(110) rutile titania surface (#136)
functional: r2SCAN+U+rVV10
valence band maximum below the vacuum level: 7.59 eV
experimental value: ionisation energy = 8.2 eV ((110) face)

Ta₁₆Sr₇BaO₄₈ (#8)
functional: r2SCANh
heat of formation: -3.30 eV per atom

Nb₃Sc₁₁O₂₄ (#1), Ge-for-Sc substitution
functional: r2SCAN, against HSE06's band edges
EC − ED: 1.05 eV
acceptor level above the VBM: 3.75 eV
deepest defect level measured from the nearest band edge: 1.05 eV

RhEuSr₃O₆ (#167)
functional: DFT-r2SCAN
shear modulus μ: 63 GPa
Young's modulus: 159 GPa

Pt₄Ni (#87)
functional: DFT-r2SCAN
ρ_calc: 19.16 g cm⁻³
formation energy ΔEcp relative to the most competing phases: 35 meV/atom
cohesive energy (E_coh): 5.50 eV per atom
Fermi-level density of states: 1.18 per eV per atom

Sr5Mn5O13 (P4/m), neutral Mn vacancy
functional: r2SCAN+U
net moment change per monovacancy (ΔM_vac): 3 μB

vacancy-ordered double perovskite cesium hexabromohafnate (#225)
functional: DFT-r2SCAN
heat of formation: -1.93 eV per atom
experimental value: formation enthalpy = -1793 kJ/mol, or -2.065 eV/atom (298 K)

ZrAg₂Cs₂Te₄ (#21)
functional: HSE06+D3
calculated lowest direct bandgap: 2.26 eV
calculated band gap with SOC: 1.82 eV
ρ_calc: 5.83 g cm⁻³
formation energy ΔEcp relative to the most competing phases: -20 meV/atom

Gd4Ga2O9 (P21/c)
functional: PBEsol, at the ground state's structure
estimated energy of the trivalent cerium 5d state below the bottom of the conduction band: -0.28 eV

AlCoFe₁₄ (#65)
functional: DFT-r2SCAN
magnetization M: 2.39 μB/atom

SnAu₂HgSe₃S (#8)
functional: r2SCAN+rVV10
magnetization M: 0.00 μB/atom

TiZn₂ON₂ (#36)
functional: DFT-r2SCAN
ρ_calc: 5.09 g cm⁻³
formation energy ΔEcp relative to the most competing phases: 18 meV/atom
cohesive energy (E_coh): 4.58 eV per atom

U₂Y₃O₁₀ (#12)
functional: r2SCAN+rVV10
calculated electronic band gap: 0.35 eV

ScGdS₃ (#62)
functional: DFT-HSE06
calculated electronic band gap: 2.80 eV
experimental value: band gap = 2.1 eV (optical band gap)

(1-21) SnTlS₃ surface (#2)
functional: DFT-r2SCAN
surface energy σ: 0.25 J/m²

Sr2PtAgSn2 (Pmc21)
functional: r2SCAN+rVV10
elongation of the Wulff shape: 1.17
flatness of the Wulff construction: 1.071
fraction of the Wulff shape covered by the predominant {hkl} family: 45 %
weighted surface energy of the Wulff shape: 0.85 J/m²
E_f of a 5 nm nanoparticle: -0.553 eV per atom
Wadell sphericity of the Wulff polyhedron: 0.92